Compound & Symmetry & Case & Method & Volume [Å³ per atom] & expt. \\
\hline
As₂ClLuO₄ & P4/mmm & - & r2SCAN+D3(BJ)-ATM & 13.5 & - \\
trigonal BaSi2 & P-3m1 & -0.8% uniaxial strain along [11-20] & r2SCAN & 25.5 & unstrained BaSi2 (P-3m1): volume = 25.20 Å³/atom (diffraction) \\
rhombohedral Na$_{2}$PbSnCl$_{6}$ & R3, rhombohedral & - & PBEsol & 28.0 & - \\
tetragonal Ga$_{2}$AlP$_{3}$ & I$\bar{4}$m2, tetragonal & +1.5% biaxial strain in the (001) plane & GFN1-xTB (tight binding) & 22.4 & - \\
trigonal Cd$_{2}$Hg$_{4}$STe$_{5}$ & P3m1, trigonal & +1% uniaxial strain along [1-100] & Stillinger-Weber (force field) & 32.2 & - \\
NbCd3 & Pm-3m & - & mBEEF & 19.4 & volume = 18.72 Å³/atom (diffraction) \\
orthorhombic phosphorus (P) & Amm2, orthorhombic & -1% biaxial strain in the (001) plane & rev-vdW-DF2 & 20.6 & unstrained P (Cmce): volume = 19.03 Å³/atom (293 K, diffraction) \\
tetragonal La$_{2}$AgCu & P4/mmm, tetragonal & - & LDA & 24.2 & - \\
tetragonal MgZnO$_{2}$ & P$\bar{4}$m2, tetragonal & at 20 GPa & PET-OMat-S (machine-learned potential) & 10.0 & - \\
rhombohedral LaCuSeTe & R$\bar{3}$m, rhombohedral & - & r2SCAN & 27.5 & - \\
A15 V3Au & Pm-3n & - & PBEsol & 13.9 & V3Au (Pm-3m): volume = 15.57 Å³/atom (diffraction) \\
tetragonal NaCuC$_{2}$ & P4/mmm, tetragonal & -2% biaxial strain in the (110) plane & r2SCAN+D4 & 16.2 & - \\
K₂Nb₃O₉Rb & P3m1 & - & PBEsol & 13.0 & - \\
tetragonal NaLiCdTiO$_{4}$ & I$\bar{4}$, tetragonal & - & PBEsol & 13.3 & - \\
orthorhombic TiGe & Pnma, orthorhombic & - & PBEsol & 15.6 & - \\
monoclinic Mg$_{2}$Al$_{3}$GaO$_{8}$ & Cm, monoclinic & - & optPBE-vdW & 9.0 & - \\
monoclinic Nb$_{2}$Pd & C2/m, monoclinic & - & PBEsol & 16.4 & - \\
half-Heusler ScPdSb & F$\bar{4}$3m, cubic & - & mBEEF & 21.0 & - \\
CuHg2GaTe3S & Cm & - & PET-OMAD-S+D3(BJ) (machine-learned potential) & 27.0 & - \\
Ca2V2O7 & C2/m & - & PET-MAD-S 1.6+D3(BJ) (machine-learned potential) & 14.5 & - \\
tetragonal Ge$_{2}$SSe & I4$_{1}$/amd, tetragonal & at 2 GPa & PBEsol & 19.7 & - \\
monoclinic BaSr$_{3}$Ag$_{4}$P$_{2}$As$_{2}$ & Cm, monoclinic & - & r2SCAN & 24.9 & - \\
tetragonal Cu$_{2}$Sn & P4/nmm, tetragonal & - & AM05 & 15.5 & - \\
antiperovskite Ca₃AuN & - & +2.4% uniaxial deformation along [001] & PET-MAD-S 1.6 (machine-learned potential) & 22.5 & unstrained Ca3AuN (Pm-3m): volume = 22.42 Å³/atom (diffraction) \\